Computed values

[GFN1-xTB (tight binding)] Rh7Ti (space group Fm-3m, cubic), +1% (001) biaxial strain: energy relative to the unstrained cell = 2.760 meV/atom, mean in-plane stress, positive in tension = 2.859 GPa
[WC] WRuCoNi (space group Pmmm): calculated band gap = 0.00 eV
[r2SCAN] SrO3 (space group Aea2, orthorhombic), 5 GPa: static permittivity = 8.2
[HSE12+SOC] Al2CuTi3 (space group Pm, monoclinic): calculated band gap = 0.00 eV
[PET-OMAD-S (machine-learned potential)] SrBaSeSO8 (space group P3m1, trigonal), +1% (10-10) biaxial strain: energy relative to the unstrained cell = 0.149 meV/atom, mean in-plane stress, positive in tension = 0.678 GPa
[HSE06+D3] GeS2 (space group Ibam), on the lattice of SiS2: calculated smallest direct gap = 3.506 eV
[LDA] Ag2TeCl6 (space group R-3, rhombohedral): volume = 23.2 Å³ per atom
[mBEEF] Mg2Sb2S4BrCl (space group Cm, monoclinic): hole mass (harmonic mean over directions) = 2.295 m_e, energy of mixing from MgSbS2Br and MgSbS2Cl in the C2/m structure = -1.236 meV/atom
[MS1] Na2H2I3Br (space group Fmm2, orthorhombic): mean electron mass = 0.32 electron masses
[HISS] Ti3Mo2WGe2Si (space group Amm2): bulk modulus = 208 GPa
[r²SCAN+rVV10] 1T-MoTe2: energy of formation = -0.11 eV per atom [experiment: MoTe2 (P21/m): formation enthalpy = -84 kJ/mol (powder, 298.15 K, quoted from O'Hare and Hope)]
[HSE06] BaSrZnP2 (space group Cmc21): volume = 26.9 Å³ per atom
[SOGGA11] PbSr3S (space group Pm-3m, cubic): volume = 38.7 Å³ per atom
[HSE06] WTi3 (space group Amm2, orthorhombic) (remark: doubtful: it includes the strain energy of another functional's geometry): energy of formation = 0.09 eV per atom
[PBEsol] Pb2NH (space group P-3m1, trigonal): bulk modulus = 52 GPa
[OFR2] Nb2RuMo2 (space group I4/mmm): density of states within about 0.2 eV of the Fermi level = 0.783 states/eV per atom
[HSE06] GaLa2Ge (space group Fm-3m, cubic): calculated band gap = 0.00 eV
[PBEsol+D4] LaBaNO (space group R3m, rhombohedral) (remark: doubtful): mean electronic relative permittivity = 6.905, long-wavelength refractive index (mean over directions) = 2.628
[PET-OMAD-S (machine-learned potential)] Ga3AlTi2Lu (space group Fmm2, orthorhombic): energy of formation = -0.52 eV per atom
[PET-OMat-S (machine-learned potential)] InAl2N3 (space group P-3m1), +1.6% uniaxial strain along [11-20], other dimensions held: energy relative to the unstrained cell = 3.349 meV/atom, uniaxial stress, positive in tension = 6.753 GPa
[r2SCAN] Ni2PdVGe2 (space group P4mm, tetragonal), 15 GPa: density of states within about 0.2 eV of the Fermi level = 0.782 states/eV per atom
[r2SCAN] Ga2Ni3Mn (space group P-3m1, trigonal), -1.5% (0001) biaxial strain: net moment = 0.76 μB per atom
[SCAN] BeZn3N2O (space group P4/mmm, tetragonal): calculated band gap = 0.00 eV
[PBEsol] Cs2AsNO6 (space group Pmm2): highest zone-centre vibration of the computed cell = 1360 cm⁻¹